Computed values

Q: What does DFT (r2SCAN) give for orthorhombic CaRuSi in Pnma?
A: The volume is 18 Å³/atom.

Q: What does DFT (r2SCAN) give for monoclinic AcThB2C2 in C2/m?
A: The volume is 17 Å³/atom.

Experiment gives PtTl2 (I4/mcm) a volume of 21.58 Å³/atom (diffraction).
Task: estimate the r2SCAN+rVV10 result for cubic PtTl2 in Fm-3m.
Answer: volume 24 Å³/atom

Task: estimate the DFT (r2SCAN) result for rhombohedral GdOCl in R-3m.
Answer: volume 21 Å³/atom

Task: estimate the DFT (r2SCAN) result for NiRhSb3Te in P21.
Answer: volume 22 Å³/atom

Task: estimate the DFT (r2SCAN) result for hexagonal AcGaSi in P-6m2.
Answer: volume 24 Å³/atom

Task: estimate the HSE06+D3 result for monoclinic In2AlAsSe3 in Cm.
Answer: volume 26 Å³/atom

Q: What does r2SCAN+rVV10 give for trigonal LiSbTeO6 in P312?
A: The volume is 12 Å³/atom.